Computed values

Within r²SCAN, TiMnCoSi in F-43m is found to have a dE_g/dP of 6.0 meV/GPa, a theoretical volume deformation potential of the band gap aV of -1.45 eV, a theoretical direct band gap deformation potential ∂Eg,dir/∂ln V of -0.76 eV and a bulk modulus B of 239 GPa.
Ca2SiO4 in No. 14 was studied in r²SCAN, where its dE_g/dP equals 55.2 meV/GPa, its theoretical volume deformation potential of the band gap aV equals -5.29 eV, its theoretical direct band gap deformation potential ∂Eg,dir/∂ln V equals -5.28 eV and its bulk modulus B equals 95.8 GPa. In experiments on it, the bulk modulus is 103 GPa (powder).
ZnMoTeO6 in No. 18 was studied in r2SCAN+rVV10, where its dE_g/dP equals -41.7 meV/GPa, its theoretical volume deformation potential of the band gap aV equals 2.66 eV, its theoretical direct band gap deformation potential ∂Eg,dir/∂ln V equals 2.68 eV and its bulk modulus B equals 63.8 GPa.
K2TiP2 in Ibam was studied in r2SCAN+rVV10, where its dE_g/dP equals -0.4 meV/GPa, its theoretical volume deformation potential of the band gap aV equals 0.01 eV, its theoretical direct band gap deformation potential ∂Eg,dir/∂ln V equals 0.06 eV and its bulk modulus B equals 28.3 GPa.
Within r2SCAN+U, MnV3(PO4)4 in No. 6 is found to have a dE_g/dP of -17.4 meV/GPa, a theoretical volume deformation potential of the band gap aV of 1.14 eV, a theoretical direct band gap deformation potential ∂Eg,dir/∂ln V of 0.60 eV, a log-log slope of magnetic moment versus volume of 0.06 and a bulk modulus B of 65.2 GPa.
Within r2SCAN+rVV10, AgCuIn2Te4 in I-42m is found to have a dE_g/dP of 57.6 meV/GPa, a theoretical volume deformation potential of the band gap aV of -2.81 eV, a theoretical direct band gap deformation potential ∂Eg,dir/∂ln V of -2.81 eV and a bulk modulus B of 48.8 GPa.
Within r2SCAN+rVV10, Pb6MoO6(BO3)2 in No. 63 is found to have a dE_g/dP of -109 meV/GPa, a theoretical volume deformation potential of the band gap aV of 4.87 eV, a theoretical direct band gap deformation potential ∂Eg,dir/∂ln V of 4.87 eV and a bulk modulus B of 44.6 GPa.
CaCl2 in No. 136 was studied in r2SCAN+rVV10, where its dE_g/dP equals 2.6 meV/GPa, its theoretical volume deformation potential of the band gap aV equals -0.10 eV, its theoretical direct band gap deformation potential ∂Eg,dir/∂ln V equals -0.10 eV and its bulk modulus B equals 37.4 GPa.